Simulation summary

Ir4B3 in Fmm2, orthorhombic
functional: the learned potential PET-MAD, at its own relaxed structure and not DFT's
volume in a learned potential, at its own relaxed structure: 11.41 Å³ per atom
formation energy in a learned potential, at its own relaxed structures: -0.275 eV per atom
energy above rivals in a learned potential, at its own relaxed structures: -1 meV per atom

CuAuTiSe3 in Cm, monoclinic
functional: the learned potential PET-MAD, at its own relaxed structure and not DFT's
volume in a learned potential, at its own relaxed structure: 22.06 Å³ per atom
formation energy in a learned potential, at its own relaxed structures: -0.619 eV per atom
energy above rivals in a learned potential, at its own relaxed structures: 125 meV per atom

Ga in I4/mmm, tetragonal
functional: the learned potential PET-MAD, at its own relaxed structure and not DFT's
volume in a learned potential, at its own relaxed structure: 19.69 Å³ per atom
formation energy in a learned potential, at its own relaxed structures: 0.047 eV per atom
energy above rivals in a learned potential, at its own relaxed structures: 47 meV per atom
experimental value: Ga (Cmcm): volume 18.63 Å³/atom (220 K, diffraction)

Cr2Si in C2/c, monoclinic
functional: the learned potential PET-OMATPES, at its own relaxed structure and not DFT's
volume in a learned potential, at its own relaxed structure: 11.35 Å³ per atom
formation energy in a learned potential, at its own relaxed structures: -0.260 eV per atom
energy above rivals in a learned potential, at its own relaxed structures: 73 meV per atom

Ba2C3 in C2/m, monoclinic
functional: the learned potential PET-MAD, at its own relaxed structure and not DFT's
volume in a learned potential, at its own relaxed structure: 20.49 Å³ per atom
formation energy in a learned potential, at its own relaxed structures: -0.130 eV per atom
energy above rivals in a learned potential, at its own relaxed structures: 40 meV per atom

AgLaO2 in R-3m, rhombohedral
functional: the learned potential PET-MAD, at its own relaxed structure and not DFT's
volume in a learned potential, at its own relaxed structure: 19.29 Å³ per atom
formation energy in a learned potential, at its own relaxed structures: -2.372 eV per atom
energy above rivals in a learned potential, at its own relaxed structures: 31 meV per atom

Gd4Zr5O16 in P-1
functional: the learned potential PET-OMATPES, at its own relaxed structure and not DFT's
volume in a learned potential, at its own relaxed structure: 12.92 Å³ per atom
formation energy in a learned potential, at its own relaxed structures: -3.746 eV per atom
energy above rivals in a learned potential, at its own relaxed structures: 24 meV per atom

Sr2Y2O5 in P21/m
functional: the learned potential PET-MAD, at its own relaxed structure and not DFT's
volume in a learned potential, at its own relaxed structure: 15.78 Å³ per atom
formation energy in a learned potential, at its own relaxed structures: -3.375 eV per atom
energy above rivals in a learned potential, at its own relaxed structures: 125 meV per atom

Ag2BaO3 in Cmmm, orthorhombic
functional: the learned potential PET-MAD, at its own relaxed structure and not DFT's
volume in a learned potential, at its own relaxed structure: 16.84 Å³ per atom
formation energy in a learned potential, at its own relaxed structures: -1.113 eV per atom
energy above rivals in a learned potential, at its own relaxed structures: 64 meV per atom

rhombohedral Sb
functional: the learned potential PET-MAD, at its own relaxed structure and not DFT's
volume in a learned potential, at its own relaxed structure: 30.28 Å³ per atom
formation energy in a learned potential, at its own relaxed structures: 0.219 eV per atom
energy above rivals in a learned potential, at its own relaxed structures: 219 meV per atom
experimental value: volume 30.21 Å³/atom (299 K, diffraction); Sb (amorphous, IV explosive): formation enthalpy 2.54 kcal/mol (298 K)

Mg3InN3 in R3m, rhombohedral
functional: the learned potential PET-MAD, at its own relaxed structure and not DFT's
volume in a learned potential, at its own relaxed structure: 13.40 Å³ per atom
formation energy in a learned potential, at its own relaxed structures: -0.573 eV per atom
energy above rivals in a learned potential, at its own relaxed structures: 115 meV per atom

Al2Ge3 in P-3m1, trigonal
functional: the learned potential PET-MAD, at its own relaxed structure and not DFT's
volume in a learned potential, at its own relaxed structure: 22.17 Å³ per atom
formation energy in a learned potential, at its own relaxed structures: 0.056 eV per atom
energy above rivals in a learned potential, at its own relaxed structures: 56 meV per atom

BaYBO4 in C2/m, monoclinic
functional: the learned potential PET-MAD, at its own relaxed structure and not DFT's
volume in a learned potential, at its own relaxed structure: 14.26 Å³ per atom
formation energy in a learned potential, at its own relaxed structures: -3.232 eV per atom
energy above rivals in a learned potential, at its own relaxed structures: 127 meV per atom

LaRh in P63/mmc
functional: the learned potential PET-MAD, at its own relaxed structure and not DFT's
volume in a learned potential, at its own relaxed structure: 24.21 Å³ per atom
formation energy in a learned potential, at its own relaxed structures: -0.793 eV per atom
energy above rivals in a learned potential, at its own relaxed structures: -63 meV per atom
experimental value: LaRh (Cmcm): formation enthalpy -113 kJ/mol (298 K, high temperature calorimetry)

RuVO4 in Cmcm, orthorhombic
functional: the learned potential PET-OMATPES, at its own relaxed structure and not DFT's
volume in a learned potential, at its own relaxed structure: 12.27 Å³ per atom
formation energy in a learned potential, at its own relaxed structures: -1.813 eV per atom
energy above rivals in a learned potential, at its own relaxed structures: 63 meV per atom

Mg7Ni5Sb2 in P-3m1, trigonal
functional: the learned potential PET-OMATPES, at its own relaxed structure and not DFT's
volume in a learned potential, at its own relaxed structure: 19.08 Å³ per atom
formation energy in a learned potential, at its own relaxed structures: -0.154 eV per atom
energy above rivals in a learned potential, at its own relaxed structures: 125 meV per atom

NiZn2Al in P6_3/mmc, hexagonal
functional: the learned potential PET-OMATPES, at its own relaxed structure and not DFT's
volume in a learned potential, at its own relaxed structure: 13.54 Å³ per atom
formation energy in a learned potential, at its own relaxed structures: -0.274 eV per atom
energy above rivals in a learned potential, at its own relaxed structures: 82 meV per atom

ZrMo2O6 in Pnma, orthorhombic
functional: the learned potential PET-MAD, at its own relaxed structure and not DFT's
volume in a learned potential, at its own relaxed structure: 10.93 Å³ per atom
formation energy in a learned potential, at its own relaxed structures: -2.534 eV per atom
energy above rivals in a learned potential, at its own relaxed structures: 125 meV per atom

Sc9W10 in P2/c
functional: the learned potential PET-MAD, at its own relaxed structure and not DFT's
volume in a learned potential, at its own relaxed structure: 20.24 Å³ per atom
formation energy in a learned potential, at its own relaxed structures: 0.082 eV per atom
energy above rivals in a learned potential, at its own relaxed structures: 88 meV per atom

NbAuSn2 in P-1, triclinic
functional: the learned potential PET-MAD, at its own relaxed structure and not DFT's
volume in a learned potential, at its own relaxed structure: 24.01 Å³ per atom
formation energy in a learned potential, at its own relaxed structures: -0.013 eV per atom
energy above rivals in a learned potential, at its own relaxed structures: 132 meV per atom

TiCu2Sb2 in R-3m, rhombohedral
functional: the learned potential PET-MAD, at its own relaxed structure and not DFT's
volume in a learned potential, at its own relaxed structure: 19.62 Å³ per atom
formation energy in a learned potential, at its own relaxed structures: -0.225 eV per atom
energy above rivals in a learned potential, at its own relaxed structures: 28 meV per atom

Ga18B11 in Pm, monoclinic
functional: the learned potential PET-MAD, at its own relaxed structure and not DFT's
volume in a learned potential, at its own relaxed structure: 14.66 Å³ per atom
formation energy in a learned potential, at its own relaxed structures: 0.192 eV per atom
energy above rivals in a learned potential, at its own relaxed structures: 192 meV per atom

InTa3N6 in C2/m
functional: the learned potential PET-MAD, at its own relaxed structure and not DFT's
volume in a learned potential, at its own relaxed structure: 13.18 Å³ per atom
formation energy in a learned potential, at its own relaxed structures: -0.794 eV per atom
energy above rivals in a learned potential, at its own relaxed structures: 241 meV per atom

YF3 in P6_3/m, hexagonal
functional: the learned potential PET-MAD, at its own relaxed structure and not DFT's
volume in a learned potential, at its own relaxed structure: 13.39 Å³ per atom
formation energy in a learned potential, at its own relaxed structures: -4.491 eV per atom
energy above rivals in a learned potential, at its own relaxed structures: 16 meV per atom
experimental value: YF3 (Pnma): volume 11.95 Å³/atom (diffraction), formation enthalpy -1718 kJ/mol (at 298 K)

Ta4F in Pmmn, orthorhombic
functional: the learned potential PET-MAD, at its own relaxed structure and not DFT's
volume in a learned potential, at its own relaxed structure: 17.20 Å³ per atom
formation energy in a learned potential, at its own relaxed structures: -0.676 eV per atom
energy above rivals in a learned potential, at its own relaxed structures: 162 meV per atom

LaHfSbO5 in P-4, tetragonal
functional: the learned potential PET-MAD, at its own relaxed structure and not DFT's
volume in a learned potential, at its own relaxed structure: 14.62 Å³ per atom
formation energy in a learned potential, at its own relaxed structures: -3.039 eV per atom
energy above rivals in a learned potential, at its own relaxed structures: 57 meV per atom

Pd in Pbcm, orthorhombic
functional: the learned potential PET-MAD, at its own relaxed structure and not DFT's
volume in a learned potential, at its own relaxed structure: 15.15 Å³ per atom
formation energy in a learned potential, at its own relaxed structures: 0.061 eV per atom
energy above rivals in a learned potential, at its own relaxed structures: 61 meV per atom
experimental value: Pd (Fm-3m): volume 14.75 Å³/atom (diffraction)

Al2TeS8 in P-1
functional: the learned potential PET-MAD, at its own relaxed structure and not DFT's
volume in a learned potential, at its own relaxed structure: 28.23 Å³ per atom
formation energy in a learned potential, at its own relaxed structures: -0.483 eV per atom
energy above rivals in a learned potential, at its own relaxed structures: 83 meV per atom

InGe in P2_1/m, monoclinic
functional: the learned potential PET-MAD, at its own relaxed structure and not DFT's
volume in a learned potential, at its own relaxed structure: 25.07 Å³ per atom
formation energy in a learned potential, at its own relaxed structures: 0.020 eV per atom
energy above rivals in a learned potential, at its own relaxed structures: 20 meV per atom

Bi2PdO4 in P21/c
functional: the learned potential PET-MAD, at its own relaxed structure and not DFT's
volume in a learned potential, at its own relaxed structure: 15.30 Å³ per atom
formation energy in a learned potential, at its own relaxed structures: -1.088 eV per atom
energy above rivals in a learned potential, at its own relaxed structures: 5 meV per atom
experimental value: Bi2PdO4 (I4cm): volume 15.69 Å³/atom (diffraction)

YMgTiN3 in C2/c, monoclinic
functional: the learned potential PET-MAD, at its own relaxed structure and not DFT's
volume in a learned potential, at its own relaxed structure: 11.89 Å³ per atom
formation energy in a learned potential, at its own relaxed structures: -1.560 eV per atom
energy above rivals in a learned potential, at its own relaxed structures: 151 meV per atom

Mg2Si in P-62m, hexagonal
functional: the learned potential PET-MAD, at its own relaxed structure and not DFT's
volume in a learned potential, at its own relaxed structure: 19.38 Å³ per atom
formation energy in a learned potential, at its own relaxed structures: -0.117 eV per atom
energy above rivals in a learned potential, at its own relaxed structures: 91 meV per atom
experimental value: Mg2Si (Fm-3m): volume 21.22 Å³/atom (diffraction), formation enthalpy -67 kJ/mol